When L12 NbIr₃ (+2% uniaxial strain parallel to [111]) is calculated with r²SCAN, the unit cell dimension a is 3.916 angstrom, the crystallographic density D_x is 18.51 g/cm^3, the nearest-neighbor distance averaged over all atoms is 2.748 angstrom, the minimum first-shell distance around Nb is 2.748 angstrom, the largest Nb–ligand distance in the first coordination shell is 2.791 angstrom and the average transverse strain is -0.349 %. In experiments on unstrained NbIr3 (L12, Pm-3m), the density is 18.8 g/cm³. In experiments on unstrained NbIr3 (Pm-3m), a = 3.89 Å (diffraction).

We ran r²SCAN on B₅P₂AsBi₂ (space group C2, monoclinic) (at 10 gigapascals) and found that its unit cell dimension a is 10.76 angstrom, its cell length b is 4.835 angstrom, its lattice constant c is 7.607 angstrom, its crystallographic density D_x is 7.190 g/cm^3, its nearest-neighbor distance averaged over all atoms is 2.008 angstrom and its minimum first-shell distance around Bi is 2.266 angstrom.

We ran r²SCAN on Mg₄IrCu (space group I422, tetragonal) and found that its unit cell dimension a is 6.338 angstrom, its lattice constant c is 5.366 angstrom, its crystallographic density D_x is 5.438 g/cm^3, its nearest-neighbor distance averaged over all atoms is 2.689 angstrom and its Cu–neighbour distance averaged over the 10 closest atoms is 2.690 angstrom.

When MgInZr₈Cu₂ (space group I4/mmm, tetragonal) is calculated with r²SCAN, the unit cell dimension a is 4.487 angstrom, the lattice constant c is 25.05 angstrom, the crystallographic density D_x is 6.559 g/cm^3 and the nearest-neighbor distance averaged over all atoms is 3.001 angstrom.

When MnRhBi (space group F4̄3m, cubic) is calculated with r²SCAN, the unit cell dimension a is 6.254 angstrom, the crystallographic density D_x is 9.960 g/cm^3, the nearest-neighbor distance averaged over all atoms is 2.708 angstrom and the Bi–neighbour distance averaged over the 4 closest atoms is 2.708 angstrom.

We ran r²SCAN on CaMg₂S₃ (space group P3̄m1, trigonal) and found that its unit cell dimension a is 3.792 angstrom, its lattice constant c is 9.306 angstrom, its crystallographic density D_x is 2.649 g/cm^3 and its nearest-neighbor distance averaged over all atoms is 2.654 angstrom.

When Y₃AlN (space group Pm3̄m, cubic) (-1.6% equibiaxial strain in (111)) is calculated with r²SCAN, the unit cell dimension a is 4.732 angstrom, the crystallographic density D_x is 4.826 g/cm^3, the nearest-neighbor distance averaged over all atoms is 2.556 angstrom, the minimum first-shell distance around N is 2.366 angstrom, the largest N–ligand distance in the first coordination shell is 2.366 angstrom and the lattice strain Δd/d_0 of the (111) planes is 0.825 %.

We ran r²SCAN on Y₂In (space group P6₃/mmc, hexagonal) (+2.4% uniaxial strain parallel to [11̄00]) and found that its unit cell dimension a is 5.468 angstrom, its lattice constant c is 6.765 angstrom, its crystallographic density D_x is 5.662 g/cm^3, its nearest-neighbor distance averaged over all atoms is 3.203 angstrom, its minimum first-shell distance around Y is 3.114 angstrom and its largest Y–ligand distance in the first coordination shell is 3.667 angstrom. When unstrained Y2In (P63/mmc) is measured, a = 5.37, c = 6.79 Å (diffraction).

We ran r²SCAN on La₃GaO₆ (space group Cmc2₁, orthorhombic) (at 12 gigapascals) and found that its unit cell dimension a is 9.106 angstrom, its cell length b is 11.49 angstrom, its lattice constant c is 5.574 angstrom, its crystallographic density D_x is 6.633 g/cm^3, its nearest-neighbor distance averaged over all atoms is 2.070 angstrom and its average distance from the La site to its 7 nearest neighbors is 2.447 angstrom.

When Na₂CuAs (space group Cmcm, orthorhombic) (-2% uniaxial strain parallel to [001]) is calculated with HSE06, the unit cell dimension a is 8.846 angstrom, the cell length b is 7.256 angstrom, the lattice constant c is 5.232 angstrom, the crystallographic density D_x is 3.648 g/cm^3, the nearest-neighbor distance averaged over all atoms is 2.680 angstrom and the minimum first-shell distance around As is 2.340 angstrom.

When In₂Ga₂STe₃ (space group P3m1, trigonal) (-3% equibiaxial strain in (0001)) is calculated with r2SCAN+D3(BJ), the unit cell dimension a is 3.962 angstrom, the lattice constant c is 17.31 angstrom, the crystallographic density D_x is 5.530 g/cm^3, the nearest-neighbor distance averaged over all atoms is 2.592 angstrom, the minimum first-shell distance around Ga is 2.419 angstrom and the largest Ga–ligand distance in the first coordination shell is 2.634 angstrom.

We ran r²SCAN on La₂PtSe (space group R3̄m, rhombohedral) and found that its unit cell dimension a is 4.215 angstrom, its lattice constant c is 22.35 angstrom, its crystallographic density D_x is 7.995 g/cm^3 and its nearest-neighbor distance averaged over all atoms is 3.020 angstrom.

We ran r²SCAN on Y₂C electride and found that its unit cell dimension a is 3.620 angstrom, its lattice constant c is 18.36 angstrom, its crystallographic density D_x is 4.538 g/cm^3, its nearest-neighbor distance averaged over all atoms is 2.487 angstrom and its minimum nearest-neighbour distance for Y is 2.487 angstrom. When it is measured, a = 3.617, c = 17.96 Å (anti-CdCl2 type).

We ran r²SCAN on CaCdPH (space group P63mc) and found that its unit cell dimension a is 4.238 angstrom, its lattice constant c is 9.781 angstrom, its crystallographic density D_x is 4.027 g/cm^3 and its nearest-neighbor distance averaged over all atoms is 2.198 angstrom.

When ScInN2 (space group P3m1) (at 4 GPa) is calculated with r²SCAN, the unit cell dimension a is 3.534 angstrom, the lattice constant c is 5.400 angstrom, the crystallographic density D_x is 5.340 g/cm^3, the nearest-neighbor distance averaged over all atoms is 2.106 angstrom, the minimum first-shell distance around In is 2.138 angstrom and the largest In–ligand distance in the first coordination shell is 2.169 angstrom.

When Cs₃RbAu₂P₂ (space group Pm, monoclinic) (-3% equibiaxial strain in (001)) is calculated with r²SCAN, the unit cell dimension a is 6.301 angstrom, the cell length b is 6.447 angstrom, the lattice constant c is 6.996 angstrom, the crystallographic density D_x is 5.802 g/cm^3, the nearest-neighbor distance averaged over all atoms is 3.006 angstrom and the minimum first-shell distance around P is 2.402 angstrom.

When CsRb3TeHI (space group Imm2) is calculated with r²SCAN, the unit cell dimension a is 5.531 angstrom, the cell length b is 5.577 angstrom, the lattice constant c is 19.57 angstrom, the crystallographic density D_x is 3.547 g/cm^3, the nearest-neighbor distance averaged over all atoms is 3.208 angstrom and the minimum first-shell distance around Te is 3.608 angstrom.

When ScNi2P2 (space group P-3m1) is calculated with r²SCAN, the unit cell dimension a is 3.705 angstrom, the lattice constant c is 6.026 angstrom, the crystallographic density D_x is 5.199 g/cm^3 and the nearest-neighbor distance averaged over all atoms is 2.307 angstrom.

We ran r²SCAN on Ga7P3As2Sb2 (space group R3m) and found that its unit cell dimension a is 4.037 angstrom, its lattice constant c is 69.35 angstrom, its crystallographic density D_x is 4.958 g/cm^3, its nearest-neighbor distance averaged over all atoms is 2.433 angstrom, its minimum first-shell distance around As is 2.453 angstrom and its largest As–ligand distance in the first coordination shell is 2.467 angstrom.

When ordered Sn₀.₁₂₅Si₀.₈₇₅ (space group Amm2, orthorhombic) (+0.75% uniaxial strain parallel to [001]) is calculated with r²SCAN, the unit cell dimension a is 3.935 angstrom, the cell length b is 7.880 angstrom, the lattice constant c is 11.25 angstrom, the crystallographic density D_x is 3.001 g/cm^3, the nearest-neighbor distance averaged over all atoms is 2.384 angstrom and the minimum first-shell distance around Si is 2.336 angstrom.

When TiWC (space group P31m) is calculated with r²SCAN, the unit cell dimension a is 5.206 angstrom, the lattice constant c is 4.790 angstrom, the crystallographic density D_x is 10.80 g/cm^3 and the nearest-neighbor distance averaged over all atoms is 2.107 angstrom.

When CaMg₂CdO₄ (space group Cmmm, orthorhombic) is calculated with r²SCAN, the unit cell dimension a is 6.385 angstrom, the cell length b is 9.075 angstrom, the lattice constant c is 3.221 angstrom, the crystallographic density D_x is 4.718 g/cm^3, the nearest-neighbor distance averaged over all atoms is 2.263 angstrom and the minimum first-shell distance around Mg is 2.268 angstrom.

When BaMgAsBr (space group P4/nmm, tetragonal) (-2% equibiaxial strain in (110)) is calculated with r²SCAN, the unit cell dimension a is 4.748 angstrom, the lattice constant c is 10.17 angstrom, the crystallographic density D_x is 4.585 g/cm^3, the nearest-neighbor distance averaged over all atoms is 2.946 angstrom, the minimum first-shell distance around Br is 3.167 angstrom and the largest Br–ligand distance in the first coordination shell is 3.410 angstrom.

When Cr₂Ta₂C₃ (space group C2/m, monoclinic) is calculated with r²SCAN, the unit cell dimension a is 10.33 angstrom, the cell length b is 3.019 angstrom, the lattice constant c is 5.149 angstrom, the crystallographic density D_x is 11.01 g/cm^3, the nearest-neighbor distance averaged over all atoms is 2.022 angstrom and the conventional unit-cell parameter β is 109.4 degrees.